DFT results

crystal & symmetry & case & theory & volume per atom [Å^3/atom] & measured \\
\hline
CdZnTe2 & P3m1 & - & PBEsol & 30.7 & - \\
PbTiO2S & P4mm, #99 & at 10 GPa & PBE & 15.3 & - \\
MoP & P-6m2 & -1.2% biaxial strain in the (0001) plane & optB88-vdW & 14.6 & unstrained MoP (P-6m2): volume 14.35 Å³/atom (diffraction) \\
Ni2Cu3 & C2/m, #12 & - & MACE-MPA-0 (machine-learned potential) & 11.5 & - \\